Comparing methods with experiment: lattice constant a

Dy2O2Te (I4/mmm): calculated: DFT (PBE) 3.951 Å | expt.: 3.923 Å (diffraction)
AgPb4O4Cl (P4/n): calculated: rev-vdW-DF2 8.252 Å | expt.: 8.197 Å (diffraction)
Dy2Ni2Sn (P4/mbm): calculated: DFT (PBE) 7.362 Å | expt.: 7.303 Å (single crystal, single-crystal X-ray diffraction)
Na2SrV4O12 (P4/nbm): calculated: DFT (PBEsol) 10.55 Å | expt.: 10.634 Å (powder diffraction)